DFT results

cubic antiperovskite Ca3GeO by r2SCAN => lattice constant a 4.716 Å; vs observed: a = 4.728 Å (diffraction)
Cr2NbSe6 (space group No. 12) by r2SCAN+rVV10 => lattice constant a 13.40 Å, lattice constant b 3.541 Å, lattice constant c 8.424 Å
Au5Ca4Si3 (space group No. 8), tin at the silicon position (site 3 of 3), sublattice concentration 1/9 by r2SCAN => lattice constant a 10.59 Å, lattice constant b 4.481 Å, lattice constant c 10.63 Å, mean distance from the doped site to its 4 nearest neighbours 2.778 Å, change in volume per atom 1.695 %
hexagonal ZrP (space group P63/mmc), S substituting for P (site 1 of 2), 1 in 16 by r2SCAN => lattice constant a 3.709 Å, lattice constant c 12.52 Å, mean distance from the doped site to its 6 nearest neighbours 2.604 Å, change in volume per atom -0.292 %
Ru5Si3 (space group No. 55), bismuth at the ruthenium position (next to 8 Ru and 6 Si), sublattice concentration 1/20 by r2SCAN => lattice constant a 5.358 Å, lattice constant b 9.941 Å, lattice constant c 4.020 Å, mean distance from the doped site to its 14 nearest neighbours 2.862 Å, change in volume per atom 3.738 %
Fr4OCl2 (space group No. 139), fluorine at the oxygen position, sublattice concentration 1/5 by r2SCAN => lattice constant a 5.886 Å, lattice constant c 17.79 Å, mean distance from the doped site to its 6 nearest neighbours 3.014 Å, change in volume per atom 0.094 %
Ni2ZrGe3 (space group No. 139), bismuth at the germanium position (5-fold site), sublattice concentration 1/12 by r2SCAN => lattice constant a 3.966 Å, lattice constant c 24.14 Å, mean distance from the doped site to its 5 nearest neighbours 2.516 Å, change in volume per atom 3.475 %
rock-salt InAs (space group Fm-3m), Ti substituting for In, 1 in 16 by PBEsol => lattice constant a 5.631 Å, change in volume per atom -0.900 %
Cu2ScYTe4 (space group No. 10), lanthanum at the yttrium position, sublattice concentration 1/4 by r2SCAN => lattice constant a 6.883 Å, lattice constant b 4.292 Å, lattice constant c 7.528 Å, mean distance from the doped site to its 6 nearest neighbours 3.149 Å, change in volume per atom 1.581 %
SnAg2BeSe4 (space group No. 121), boron at the beryllium position, sublattice concentration 1/4 by r2SCAN => lattice constant a 5.592 Å, lattice constant c 12.49 Å, mean distance from the doped site to its 4 nearest neighbours 2.077 Å, change in volume per atom -0.225 %
GaAl3In2P3As3 (space group No. 1) by r2SCAN => lattice constant a 4.018 Å, lattice constant b 6.631 Å, lattice constant c 10.68 Å, density 4.148 g/cm³, mean distance to the nearest neighbour 2.438 Å, mean distance from Ga to its 4 nearest neighbours 2.434 Å
Cu2HfSe2Te (space group P-1), As substituting for Se (next to 3 Cu and 1 Hf), 1 in 8 by r2SCAN => lattice constant a 3.912 Å, lattice constant b 7.190 Å, lattice constant c 10.13 Å, mean distance from the doped site to its 4 nearest neighbours 2.442 Å, change in volume per atom -0.804 %
In2Ga3Al3As8 (space group R3m) by r2SCAN => lattice constant a 4.086 Å, lattice constant c 80.27 Å
Pt5Co (space group No. 65) by r2SCAN => lattice constant a 3.877 Å, lattice constant b 11.71 Å, lattice constant c 3.905 Å, density 19.38 g/cm³, mean distance to the nearest neighbour 2.712 Å, shortest distance between two atoms 2.696 Å
GaAu2MgBa (space group No. 119), cadmium at the gold position, sublattice concentration 1/10 by r2SCAN => lattice constant a 4.498 Å, lattice constant c 12.01 Å, mean distance from the doped site to its 5 nearest neighbours 2.849 Å, change in volume per atom 1.231 %
TiHfN (space group No. 156) by r2SCAN => lattice constant a 3.125 Å, lattice constant c 4.965 Å, density 9.508 g/cm³, mean distance to the nearest neighbour 2.160 Å, shortest distance between two atoms 2.126 Å
γ-TeO2 (space group P212121), Br substituting for O (next to 1 Te), 1 in 16 by HSE06 => lattice constant a 4.539 Å, lattice constant c 8.893 Å, mean distance from the doped site to its nearest neighbour 2.923 Å, change in volume per atom 9.046 %
TiPd2 (space group I4/mmm), Au substituting for Pd, 1 in 18 by r2SCAN => lattice constant a 3.266 Å, lattice constant c 8.647 Å, mean distance from the doped site to its 14 nearest neighbours 2.919 Å, change in volume per atom 0.586 %
InSbSnS (space group No. 160) by r2SCAN => lattice constant a 4.798 Å, lattice constant c 18.59 Å
CaAsSe3 (space group No. 1), carbon at the arsenic position (site 1 of 2), sublattice concentration 1/6 by PBEsol => lattice constant a 5.657 Å, lattice constant b 5.780 Å, lattice constant c 8.307 Å, mean distance from the doped site to its 3 nearest neighbours 1.889 Å, change in volume per atom -0.985 %
hexagonal barium titanate, hydrogen at the oxygen position (site 1 of 2), sublattice concentration 1/18 by r2SCAN => lattice constant a 5.733 Å, lattice constant c 14.00 Å, mean distance from the doped site to its 2 nearest neighbours 2.133 Å, change in volume per atom 0.582 %
Sr3Al2P4 (space group C2/c), Se substituting for P (site 1 of 2), 1 in 16 by r2SCAN => lattice constant a 13.22 Å, lattice constant b 10.20 Å, lattice constant c 6.687 Å, mean distance from the doped site to its 2 nearest neighbours 2.586 Å, change in volume per atom 0.418 %
CdMgTe2 (space group No. 1) by r2SCAN => lattice constant a 4.610 Å, lattice constant b 7.960 Å, lattice constant c 7.978 Å
VCaNaO4 (space group No. 63), titanium at the vanadium position, sublattice concentration 1/4 by r2SCAN => lattice constant a 5.877 Å, lattice constant b 9.329 Å, lattice constant c 7.146 Å, mean distance from the doped site to its 4 nearest neighbours 1.811 Å, change in volume per atom 1.111 %
minium (red lead) by r2SCAN => lattice constant a 8.902 Å, lattice constant c 6.646 Å, density 8.646 g/cm³, mean distance to the nearest neighbour 2.194 Å, mean distance from Pb to its 3 nearest neighbours 2.236 Å; vs observed: a = 8.815, c = 6.566 Å (minium), density 9100 kg/m³, or 9.1 g/cm³ (minium)
ScGa2AlO6 (space group C2/c) by r2SCAN => lattice constant a 9.403 Å, lattice constant b 8.901 Å, lattice constant c 5.216 Å, density 4.726 g/cm³, mean distance to the nearest neighbour 1.867 Å, β of the conventional cell 98.29 °
AlRh9V2 (space group No. 123), zinc at the aluminum position, sublattice concentration 1/4 by r2SCAN => lattice constant a 3.781 Å, lattice constant c 11.35 Å, mean distance from the doped site to its 12 nearest neighbours 2.710 Å, change in volume per atom 0.014 %
AlInPAs (space group No. 24), sulfur at the arsenic position, sublattice concentration 1/10 by r2SCAN => lattice constant a 5.789 Å, lattice constant b 5.792 Å, lattice constant c 11.50 Å, mean distance from the doped site to its 4 nearest neighbours 2.550 Å, change in volume per atom -0.151 %
ZnCa3O (space group No. 166), aluminum at the zinc position, sublattice concentration 1/7 by r2SCAN => lattice constant a 6.797 Å, lattice constant c 8.326 Å, mean distance from the doped site to its 12 nearest neighbours 3.388 Å, change in volume per atom 0.201 %
LiRbBr2 (space group No. 129), selenium at the bromine position (6-fold site), sublattice concentration 1/16 by r2SCAN => lattice constant a 5.071 Å, lattice constant c 9.665 Å, change in volume per atom 0.377 %
L12 GaFe3 (space group No. 221), chromium at the gallium position, sublattice concentration 1/8 by r2SCAN (remark: doubtful) => lattice constant a 3.642 Å, mean distance from the doped site to its 12 nearest neighbours 2.595 Å, change in volume per atom 0.082 %
In3Al5P8 (space group R3m) by r2SCAN => lattice constant a 3.983 Å, lattice constant c 78.25 Å